Simulation summary

SevenNet-l3i5 (machine-learned potential) gives Cs3NaTe4 [Immm] an average volume per atom of 51.0 Å^3/atom.

rev-vdW-DF2 predicts that ZrPtS4 [P2/m] (+2% biaxial strain in the (100) plane) has an average volume per atom of 20.8 Å^3/atom.

PET-OMat-S (machine-learned potential) gives Ru2CuAl6 [C2/c] an average volume per atom of 16.7 Å^3/atom.

MACE-MPA-0+D3(BJ) (machine-learned potential) predicts that Ba3Sr2ZnO6 [C2] has an average volume per atom of 18.4 Å^3/atom.

HSE06 gives Ti2Ag2CoCuAl2 [P-4m2] (remark: doubtful) an average volume per atom of 15.0 Å^3/atom.

SevenNet-0 (machine-learned potential) predicts that Ba2LuWO6 [P4/mmm] (P4/mmm order with 67% unlike pairs) has an average volume per atom of 15.1 Å^3/atom.

PET-OMat-S (machine-learned potential) predicts that TiNi5 [C2/m] has an average volume per atom of 11.4 Å^3/atom.

r²SCAN gives Ca3LaSe4 [Cmmm] (-0.75% uniaxial strain along [010]) an average volume per atom of 26.6 Å^3/atom.

vdW-DF gives Hg2ZnSeTe2 [P3m1] (at 4 GPa) an average volume per atom of 31.5 Å^3/atom.

r²SCAN gives SrLaCu2Ga12 [I4/mmm] an average volume per atom of 18.7 Å^3/atom.

PBEsol gives CuGeF4 [C2/c] (at 3 GPa) an average volume per atom of 12.2 Å^3/atom.

SG4 predicts that Ni7PtSn8 [P-3m1] has an average volume per atom of 17.2 Å^3/atom.

SCAN+rVV10 predicts that Ir2Rh3Ag [P3m1] (+0.75% uniaxial strain along [0001]) (remark: doubtful: the cell isn't fully relaxed) has an average volume per atom of 14.1 Å^3/atom.

r²SCAN gives FeTaNbO6 [Cm] (spins parallel) an average volume per atom of 12.4 Å^3/atom.

r²SCAN gives Co2LiSi [Fm-3m] an average volume per atom of 9.9 Å^3/atom.

PBEsol+D3 predicts that SnBr3 [R-3] has an average volume per atom of 35.7 Å^3/atom.

PET-OMAD-S+D3(BJ) (machine-learned potential) predicts that C4Te6 [P2_1/c] (at 2 GPa) has an average volume per atom of 21.5 Å^3/atom.

r2SCAN+rVV10 predicts that C10H12N2 [P2_1/c] (at 1.5 GPa) has an average volume per atom of 7.7 Å^3/atom. Measurements on C10H12N2 (P21/c) at ambient pressure find a volume of 9.28 Å³/atom (298 K, diffraction).

PET-OMat-S+D3(BJ) (machine-learned potential) predicts that C10H18Br2N4S2Sn [P-1] (at 1 GPa) has an average volume per atom of 10.6 Å^3/atom. In the lab, C10H18Br2N4S2Sn (P-1) at ambient pressure shows a volume of 11.75 Å³/atom (293 K, diffraction).

SevenNet-0 (machine-learned potential) gives ZrMn6GaSi5 [P-6m2] an average volume per atom of 12.9 Å^3/atom.

PBEsol predicts that ZrSnO4 [Pmmm] has an average volume per atom of 12.5 Å^3/atom.

r2SCAN+rVV10 predicts that SnGeBi4Te8 [C2/m] has an average volume per atom of 33.4 Å^3/atom.

PBEsol predicts that TiNbMn2 [P4/mmm] has an average volume per atom of 13.3 Å^3/atom.

HSE06 gives LaSc3As4Se4 [Pm] an average volume per atom of 21.1 Å^3/atom.

PET-MAD-S 1.6 (machine-learned potential) gives VMo2NbO8 [P2/m] an average volume per atom of 10.8 Å^3/atom.

r²SCAN predicts that La5Ag4Cd [P4/mmm] has an average volume per atom of 28.3 Å^3/atom.

MACE-MPA-0 (machine-learned potential) gives BaPtO3 [P6322] an average volume per atom of 18.0 Å^3/atom.

r²SCAN gives TiHfN2 [R-3m] an average volume per atom of 10.6 Å^3/atom.

PBEsol predicts that WTiSi3C5 [P3m1] has an average volume per atom of 11.3 Å^3/atom.

r2SCAN+D3(BJ) gives HfW2S8 [P-3m1] an average volume per atom of 25.3 Å^3/atom.

PET-OMAD-S (machine-learned potential) predicts that β-Mg2V2O7 (-3% biaxial strain in the (001) plane) has an average volume per atom of 11.8 Å^3/atom. As measured, unstrained Mg2V2O7 (P-1) has a volume of 12.13 Å³/atom (diffraction).

PET-OMAD-S (machine-learned potential) predicts that PtIrGeSi [Pm] has an average volume per atom of 15.1 Å^3/atom.